First-principles data

[PBEsol] Ba in Im-3m: bulk modulus = 9 GPa; vs measured: bulk modulus 10.3 GPa (300 K)
[PBEsol] kesterite Cu2ZnSnS4, neutral antisite sulfur on the tin sublattice (SSn), 32-atom supercell: mean outward shift of the defect site's first shell of neighbours = -0.014 Å, largest shift of a host atom = 0.217 Å
[PBEsol] Cu2 Sb2 Sr1 (100) in P4/nmm, 4.5 Å thin film: work function = 3.94 eV
[PBE] spinel CdCr2S4 in Fd-3m: volume = 19.6 Å³/atom; vs measured: volume 19.05 Å³/atom (diffraction)
[revPBE] C11b WSi2 (001), 3.9 Å thin film: density of states within about 0.2 eV of the Fermi level = 1.033 states/eV per atom
[HSE06] Hf1 S4 Sn1 in P2/m, isolated sheet, number of layers: 1: calculated band gap = 1.16 eV
[HSE06@PBE] 3R-MoSSe in R3m, sheet, 2 layers (remark: doubtful): ionization energy = 4.63 eV
[SevenNet-l3i5 (machine-learned potential)] Al3 N4 Y1 in Cmmm: bulk modulus = 218 GPa